[r2SCAN+rVV10] PdRb3Br6 in #14: mean atomic volume = 34.8 Å3/atom
[r²SCAN] GaNi6Fe in #123: mean atomic volume = 11.0 Å3/atom
[r²SCAN] PdBa in #194: mean atomic volume = 31.1 Å3/atom
[r²SCAN] Pd12La in #139: mean atomic volume = 16.6 Å3/atom
[r²SCAN] FeMoTi2 in #51: mean atomic volume = 14.6 Å3/atom
[r²SCAN] YCe3La2N6 in #12: mean atomic volume = 16.7 Å3/atom
[r²SCAN] SrBiRhO6 in P-31c: mean atomic volume = 14.9 Å3/atom
[r2SCAN+rVV10] PbAt2 in #166: mean atomic volume = 44.8 Å3/atom
[r²SCAN] Sc4SbAs2Se in #10: mean atomic volume = 21.7 Å3/atom
[r²SCAN] Al2Ni3Mn in #164: mean atomic volume = 11.9 Å3/atom
[r²SCAN] ZnMnY4 in #2: mean atomic volume = 26.7 Å3/atom
[r²SCAN] MnNi5Te in P4/mmm: mean atomic volume = 13.2 Å3/atom
[r²SCAN] WCuSr2O6 in #139: mean atomic volume = 12.4 Å3/atom; vs measured: WCuSr2O6 (I4/m): volume = 12.40 Å³/atom (diffraction)
[r²SCAN] SnGa2Co2 in #164: mean atomic volume = 14.9 Å3/atom
[r2SCAN+rVV10] RbNa2As in Pmmn: mean atomic volume = 31.1 Å3/atom
[r²SCAN] CeNiScSe3 in Cmcm: mean atomic volume = 21.0 Å3/atom
[r²SCAN] Y3P2Te in #164: mean atomic volume = 24.9 Å3/atom
[r2SCAN+U] Cu2CaSrF8 in #82: mean atomic volume = 13.6 Å3/atom
[r2SCAN+U] Ni2CrV3(PO4)6 in P1: mean atomic volume = 11.7 Å3/atom
[r²SCAN] AlAu2La in #62: mean atomic volume = 21.7 Å3/atom
[r²SCAN] Zn2BaSbAs in #129: mean atomic volume = 24.4 Å3/atom
[r²SCAN] Al4CuPd2 in #123: mean atomic volume = 15.1 Å3/atom
[r2SCAN+U] AgFeGe2O6 in C2/c: mean atomic volume = 12.1 Å3/atom
[r²SCAN] Al8TiSc3 in #160: mean atomic volume = 17.4 Å3/atom
[r²SCAN] Mo3BaAs3 in #176: mean atomic volume = 23.0 Å3/atom
[r2SCAN+U] MnCaF6 in #12: mean atomic volume = 15.2 Å3/atom
[r²SCAN] ScCo6Si4 in P-6m2: mean atomic volume = 11.7 Å3/atom
[r²SCAN] Ni in #194: mean atomic volume = 10.6 Å3/atom; vs measured: Ni (Fm-3m): volume = 10.94 Å³/atom (diffraction)
[r2SCAN+rVV10] NaK3Rb2I6 in #12: mean atomic volume = 43.2 Å3/atom
[r²SCAN] ZnAgSrBa in #216: mean atomic volume = 31.9 Å3/atom
[r²SCAN] Ir2LiK3O9 in #194: mean atomic volume = 13.5 Å3/atom
[r2SCAN+U] K2MnO4 in Pnma: mean atomic volume = 16.3 Å3/atom; vs measured: volume = 16.65 Å³/atom (diffraction)